formula	space group	system	theory	remark	formation energy E_f [eV]	experiment
Li2AuCd	Fm-3m	neutral Cd-on-Au antisite, 32-atom cell, from the pure elements	DFT-PBE	doubtful: it includes the strain energy of another functional's geometry	0.9	-
GaAl3As3Sb	R3m	neutral Ga vacancy, 32-atom cell, from the pure elements	DFT-r2SCAN	-	3.5	-
C₂As₂Te	P3̄m1, trigonal	neutral C-site vacancy, 35 atoms per supercell, pure elements as reference	SevenNet-l3i5 (machine-learned potential)	doubtful: it includes the strain energy of another functional's geometry	-1.0	-
chromium	Im3̄m, cubic	neutral monovacancy, 32 atoms per supercell, pure elements as reference	rev-vdW-DF2	doubtful: it includes the strain energy of another functional's geometry	2.8	Cr (Im-3m): vacancy formation energy 2 eV (give or take 0.2, from 296 to 2,049 K, by positron annihilation)
Nb₂CuAl	Pmmm, orthorhombic	neutral antisite Nb on the Cu sublattice, 32 atoms per supercell, pure elements as reference	MACE-MPA-0 (machine-learned potential)	-	0.4	-
GeTi3O8	C2/m	neutral O vacancy (site 1 of 3), 48-atom cell, from the pure elements	r2SCAN+D3(BJ)	-	4.6	-
Sr2TiMnO6	I4/m	neutral Mn-on-Ti antisite, 40-atom cell, from the pure elements	DFT (LDA)	-	5.3	-
CdHgZn2S4	P3m1	neutral Zn vacancy (site 1 of 2), under +2.4% of biaxial strain in the (0001) plane, 32-atom cell, from the pure elements	AM05	doubtful: it includes the strain energy of another functional's geometry	3.5	-
Ga₂Al₂PSb₃	P4̄m2, tetragonal	neutral interstitial H atom, 32 atoms per supercell, pure elements as reference	DFT-PBE	doubtful: it includes the strain energy of another functional's geometry	1.4	-
TaWMo₂	Fm3̄m, cubic	neutral antisite Mo on the Ta sublattice, 32 atoms per supercell, pure elements as reference	r2SCAN+rVV10	doubtful: it includes the strain energy of another functional's geometry	0.3	-
InAlN₂	I4̄2d, tetragonal	neutral interstitial Cu atom, 32 atoms per supercell, pure elements as reference	PBE+D3(BJ)	doubtful: it includes the strain energy of another functional's geometry	4.3	-
alpha′-Ag3In	Pm-3m	neutral In vacancy, 32-atom cell, Ag-rich	DFT-r2SCAN	doubtful	0.6	-
SnGeO₄	Cmmm, orthorhombic	neutral antisite Ge on the Sn sublattice, 24 atoms per supercell, pure elements as reference	MACE-MPA-0 (machine-learned potential)	-	0.2	-
CuAl₅	Cmmm, orthorhombic	neutral Cu-site vacancy, Al-rich environment, 36 atoms per supercell	SevenNet-0 (machine-learned potential)	-	0.5	-
YAuSn	P6₃mc, hexagonal	neutral antisite Y on the Au sublattice, 36 atoms per supercell, pure elements as reference	DFT-r2SCAN	-	2.6	-
BiSbSeTe2	-	neutral Sb-on-Bi antisite in a sheet, 35-atom cell, from the pure elements	DFT-PBEsol	doubtful: it includes the strain energy of another functional's geometry	0.3	-
Ta₂NbN₃	P6̄, hexagonal	neutral Nb-site vacancy, 36 atoms per supercell, pure elements as reference	DFT-PBEsol	-	4.3	-
GaBP2	R3m	neutral Cu interstitial, under +1% of biaxial strain in the (0001) plane ({111} on the underlying cubic axes), 28-atom cell, from the pure elements	DFT-PBEsol	doubtful: it includes the strain energy of another functional's geometry	1.9	-
willemite-II silicon nitride	I4̄3d, cubic	neutral interstitial O atom, N-rich environment, 56 atoms per supercell	DFT-r2SCAN	doubtful: it includes the strain energy of another functional's geometry	2.0	-
CaPd₂As₂	I4/mmm, tetragonal	neutral antisite As on the Pd sublattice, 25 atoms per supercell, pure elements as reference	optB88-vdW	-	1.9	-
orthorhombic yttrium nickelate	-	neutral O-site vacancy (4-fold site), 40 atoms per supercell, pure elements as reference	DFT-PBE	-	2.4	-
Al₂Cu	P3̄m1, trigonal	neutral interstitial N atom, Cu-rich environment, 27 atoms per supercell	SevenNet-0 (machine-learned potential)	-	-0.7	-
PbSnSSe	R3m, rhombohedral	neutral antisite S on the Sn sublattice, 28 atoms per supercell, pure elements as reference	DFT-PBE	doubtful: it includes the strain energy of another functional's geometry	2.1	-
LiYS₂	R3̄m, rhombohedral	neutral Li-site vacancy, 28 atoms per supercell, pure elements as reference	PET-MAD-S 1.6 (machine-learned potential)	-	3.4	-
LaAsTe	Pnma, orthorhombic	neutral antisite As on the Te sublattice, 24 atoms per supercell, pure elements as reference	DFT-PBE	doubtful: it includes the strain energy of another functional's geometry	1.1	-
ScGeBi₃Te₇	P3m1, trigonal	neutral Te-site vacancy (site 7 of 7), 36 atoms per supercell, pure elements as reference	r2SCAN+rVV10	doubtful	3.7	-
rock salt lead sulfide	-	neutral S interstitial, Pb-rich environment, 32 atoms per supercell	MACE-MPA-0 (machine-learned potential)	-	2.6	-
InAu₇O₄	C2/m, monoclinic	neutral O interstitial, 36 atoms per supercell, pure elements as reference	DFT-PBE	-	-1.1	-
In₃GaP₂As₂	Pm, monoclinic	neutral antisite In on the Ga sublattice, 32 atoms per supercell, pure elements as reference	MACE-MPA-0 (machine-learned potential)	-	0.1	-
Al3BAs4	R3m	neutral As vacancy (site 4 of 4), 32-atom cell, from the pure elements	MACE-MPA-0+D3(BJ) (machine-learned potential)	-	2.9	-
ZrTiSe₃Te	Pm, monoclinic	neutral Se-site vacancy (site 2 of 3), 24 atoms per supercell, pure elements as reference	SevenNet-0 (machine-learned potential)	doubtful: it includes the strain energy of another functional's geometry	2.1	-
ScAu₃	P6₃/mmc, hexagonal	neutral Sc interstitial, Sc-rich environment, 24 atoms per supercell	DFT-PBE	-	1.0	-